DFT results

With r2SCAN, we obtain for the $\mathrm{C_{N}}$ defect (next to 1 Hf and 5 Ti) in Hf$_{2}$Ti$_{3}$N$_{5}$ [I4/mmm] (1 of 25 replaced) a lattice constant a of 3.099 Å, a lattice constant c of 21.86 Å, a mean distance from the doped site to its 6 nearest neighbours of 2.132 Å and a change in volume per atom of 0.292 %.
Calculations on CuAu-I-type PtMn with PBEsol yield a lattice constant a of 2.744 Å and a lattice constant c of 3.691 Å. Measurements on PtMn (P4/mmm) find a = 2.827, c = 3.669 Å (diffraction).
With PBEsol, we obtain for TiPtCuAl$_{3}$ [Amm2] a lattice constant a of 3.896 Å, a lattice constant b of 3.687 Å, a lattice constant c of 11.99 Å, a density of 7.470 g/cm³, a mean distance to the nearest neighbour of 2.672 Å and a shortest distance between two atoms of 2.652 Å.
With PBEsol, we obtain for the $\mathrm{As_{Si}}$ defect in SiGe [Iba2] (12.5% As-doped) a lattice constant a of 6.799 Å, a lattice constant b of 6.803 Å, a lattice constant c of 6.808 Å, a mean distance from the doped site to its 4 nearest neighbours of 2.496 Å and a change in volume per atom of 1.488 %.
Calculations on sulphur [P3$_{2}$21] with PBE (remark: doubtful) yield a lattice constant a of 5.087 Å.
With PBE, we obtain for the $\mathrm{N_{O}}$ defect (site 1 of 4) in orthorhombic lanthanum tantalate (6.25% N-doped) a lattice constant a of 3.989 Å, a lattice constant b of 14.98 Å, a lattice constant c of 5.653 Å, a mean distance from the doped site to its 2 nearest neighbours of 2.037 Å and a change in volume per atom of 0.111 %.
With PBE, we obtain for the $\mathrm{Cd_{Ag}}$ defect in elemental silver [Fm-3m] (1 of 27 replaced) a lattice constant a of 4.157 Å, a mean distance from the doped site to its 12 nearest neighbours of 2.950 Å and a change in volume per atom of 0.497 %.
Calculations on a sheet of ZnBi2Se4 with PBEsol yield a lattice constant a of 4.015 Å and a height between the outermost atoms of 9.923 Å.
With PBEsol, we obtain for Sc$_{2}$AlN$_{3}$ [C2/m] a lattice constant a of 10.15 Å, a lattice constant b of 3.076 Å, a lattice constant c of 8.733 Å, a density of 4.278 g/cm³, a mean distance to the nearest neighbour of 2.133 Å and a β of the conventional cell of 115.2 °.
Calculations on Y$_{2}$Sc$_{3}$N$_{5}$ [Immm] with PBEsol yield a lattice constant a of 3.260 Å, a lattice constant b of 4.653 Å, a lattice constant c of 16.38 Å, a density of 5.116 g/cm³, a mean distance to the nearest neighbour of 2.272 Å and a shortest distance between two atoms of 2.241 Å.
With PBEsol, we obtain for the $\mathrm{N_{O}}$ defect in layered α-lithium aluminum oxide (-0.75% biaxial strain in the (0001) plane (cubic {111}), 1 in 14 substituted) a lattice constant a of 2.782 Å, a lattice constant c of 14.17 Å, a mean distance from the doped site to its 6 nearest neighbours of 2.020 Å and a change in volume per atom of -0.308 %.
With r2SCAN, we obtain for In substituting for Si in LiRh2Si2 [P4/mbm] (1 in 12) a lattice constant a of 7.038 Å, a lattice constant c of 2.767 Å, a mean distance from the doped site to its 11 nearest neighbours of 2.711 Å and a change in volume per atom of 2.489 %.
Calculations on CuAu-ordered Ga$_{2}$SbAs [P-4m2] with PBE yield a lattice constant a of 4.231 Å and a lattice constant c of 5.995 Å.
With r2SCAN, we obtain for the $\mathrm{As_{Te}}$ defect in wurtzite magnesium telluride [P6$_{3}$mc] (1 of 18 replaced) a lattice constant a of 4.543 Å, a lattice constant c of 7.468 Å, a mean distance from the doped site to its 4 nearest neighbours of 2.622 Å and a change in volume per atom of -1.068 %.
With PBE+D3(BJ), we obtain for the $\mathrm{In_{Mo}}$ defect in WMoS$_{4}$ [R3m] (1 of 4 replaced) a lattice constant a of 3.226 Å, a lattice constant c of 35.51 Å, a mean distance from the doped site to its 6 nearest neighbours of 2.537 Å and a change in volume per atom of 2.977 %.
With PBEsol, we obtain for the $\mathrm{Cd_{Ga}}$ defect in CuAu-ordered InGaP$_{2}$ (1 of 8 replaced) a lattice constant a of 4.008 Å, a lattice constant c of 5.700 Å, a mean distance from the doped site to its 4 nearest neighbours of 2.521 Å and a change in volume per atom of 1.124 %.
Calculations on the $\mathrm{Ag_{Mg}}$ defect (site 2 of 2) in Mg$_{4}$GeSiO$_{8}$ [P3m1] (12.5% Ag-doped) with PBE yield a lattice constant a of 6.151 Å, a lattice constant c of 4.913 Å, a mean distance from the doped site to its 6 nearest neighbours of 2.342 Å and a change in volume per atom of 3.624 %.
With PBEsol, we obtain for Sc substituting for Ti in TiSiC2 [R3m] (under -1% of biaxial strain in the (0001) plane (on the ordered crystal's own axes), 1 in 16) a lattice constant a of 3.138 Å, a lattice constant c of 16.14 Å, a mean distance from the doped site to its 4 nearest neighbours of 2.136 Å and a change in volume per atom of 0.420 %.
With PBEsol, we obtain for TaWN$_{2}$ [Imm2] a lattice constant a of 2.897 Å, a lattice constant b of 5.725 Å and a lattice constant c of 4.997 Å.
Calculations on LuReNiAl [F-43m] with PBEsol yield a lattice constant a of 6.270 Å, a density of 12.04 g/cm³, a mean distance to the nearest neighbour of 2.715 Å and a shortest distance between two atoms of 2.715 Å.
Calculations on Ge$_{2}$STe [Cm] with PBEsol yield a lattice constant a of 7.113 Å, a lattice constant b of 3.978 Å and a lattice constant c of 13.09 Å.
Calculations on the $\mathrm{B_{C}}$ defect in iron carbide [Pnma] (12.5% B-doped) with PBEsol yield a lattice constant a of 4.970 Å, a lattice constant b of 6.652 Å, a lattice constant c of 4.374 Å, a mean distance from the doped site to its 6 nearest neighbours of 2.012 Å and a change in volume per atom of 0.389 %.
With PBE, we obtain for the $\mathrm{Sn_{Ga}}$ defect (next to 4 P) in InGaPSb [P3m1] (25% Sn-doped) a lattice constant a of 4.386 Å, a lattice constant c of 14.06 Å, a mean distance from the doped site to its 4 nearest neighbours of 2.601 Å and a change in volume per atom of 3.751 %.
Calculations on GaAl$_{2}$As$_{3}$ [P3m1] with r2SCAN yield a lattice constant a of 4.012 Å and a lattice constant c of 9.824 Å.
Calculations on Li4WO4 [I4/m] with PBEsol yield a lattice constant a of 7.742 Å, a lattice constant c of 3.053 Å, a density of 5.002 g/cm³, a mean distance to the nearest neighbour of 1.904 Å and a shortest distance between two atoms of 1.901 Å.
With PBE+D3(BJ), we obtain for WMoSe$_{4}$ [C2/m] a lattice constant a of 26.14 Å, a lattice constant b of 3.279 Å and a lattice constant c of 5.680 Å.
With PBEsol, we obtain for GaAl2N3 [Cmc21] a lattice constant a of 3.135 Å, a lattice constant b of 16.29 Å and a lattice constant c of 5.058 Å.
Calculations on a (0001) surface slab of FeCo$_{2}$ (thickness ≈ 12 Å, indexed as {111} in the underlying cubic cell) with PBEsol yield a lattice constant a of 2.466 Å, a mean distance to the nearest neighbour of 2.453 Å and a height between the outermost atoms of 10.06 Å.
With PBE+D3(BJ), we obtain for ZrTe2 [P-3m1] a lattice constant a of 3.875 Å, a lattice constant c of 6.535 Å, a density of 6.768 g/cm³, a mean distance to the nearest neighbour of 2.887 Å and a mean spacing of the layers of 6.535 Å. Experimentally, it has a = 3.952 Å (CdI2 type) and a density of 6.38 g/cm³.
Calculations on the $\mathrm{Cu_{Hg}}$ defect in HgZn$_{3}$S$_{4}$ [P-4m2] (1 in every 4, with +1.2% equibiaxial strain parallel to (001) in the ordered crystal's frame) with PBEsol yield a lattice constant a of 3.903 Å, a lattice constant c of 10.69 Å, a mean distance from the doped site to its 4 nearest neighbours of 2.279 Å and a change in volume per atom of -2.016 %.
Calculations on Ga$_{2}$PAs [Pmc2$_{1}$] with PBE yield a lattice constant a of 3.966 Å, a lattice constant b of 6.865 Å, a lattice constant c of 6.530 Å, a density of 4.582 g/cm³, a mean distance to the nearest neighbour of 2.409 Å and a shortest distance between two atoms of 2.385 Å.
With rev-vdW-DF2, we obtain for ScGe2SbTe5 [P3m1] a lattice constant a of 4.215 Å and a lattice constant c of 17.05 Å.